DFT results

formula  space group  system  theory  remark  calculated direct band gap [eV]  observed
theta-Al2O3  -  (100) surface plane, 11.6 Å film  GGA-PBEsol  -  4.262  bulk Al2O3 (hR10, R-3c): band gap = 8.7 eV (ceramic, >99% purity)
rock salt BaO  -  (001) surface plane, 11.0 Å film  r2SCAN meta-GGA  -  2.622  bulk BaO (NaCl type, Fm-3m): smallest direct gap = 3.98 eV (single crystal, 2 K, direct gap at X point)
InGaSSe  R3m  sheet, 1 layer  PBE0@PBE  -  3.498  -
anatase TiO2  -  (100) surface plane, 5.7 Å film  GGA-PBEsol  -  2.527  bulk TiO2 (anatase, I41/amd): smallest direct gap = 3.5 eV
Bi2Te2S  No. 166  two-dimensional structure, 3 layers  PBEsol+D3(BJ)  -  0.439  bulk Bi2Te2S (R-3m): band gap = 0.22 eV (polycrystal, from the Seebeck coefficient against temperature)
Sc3C2F  No. 164  (11-20) surface plane, 8.3 Å film  GGA-PBEsol  -  0.356  -
CsICl2  No. 166  (11-20) surface plane, 6.0 Å film  DFT-LDA  -  2.404  -
Cd2P3Cl  No. 15  -  SCAN  -  1.876  -
InGa2Al2As5  No. 44  (010) surface plane, 8.1 Å film  DFT-LDA  -  1.133  -
GeSiCSn  No. 156  (11-20) surface plane, 3.7 Å film  DFT-LDA  -  0.741  -
matlockite-type LaOCl  -  (100) surface plane, 12.4 Å film  HSE06+D3(BJ)-ATM  -  5.596  -
BiSbTe3  No. 12  -  vdW-DF-C09  doubtful: the gap is so narrow that the bands may be crossed or inverted  0.081  -
MgZnO2  No. 156  (11-20) surface plane, 8.2 Å film  HSE06@PBE  -  3.905  MgZnO2 (alloy, P63mc): band gap = 4.5 eV (film)
monoclinic GaAlO3  No. 12  (001) surface plane, 11.1 Å film  GGA-PBEsol  -  1.890  GaAlO3 (alloy, R-3c): band gap = 6.45 eV (film, XPS energy-loss onset)
Hg3Se2Te  No. 44  (010) surface plane, 6.8 Å film  PBE+D3(BJ)  -  0.568  -
Ge  -  (001) surface plane, 18.7 Å film, hydrogen-capped  GGA-PBEsol  -  0.590  -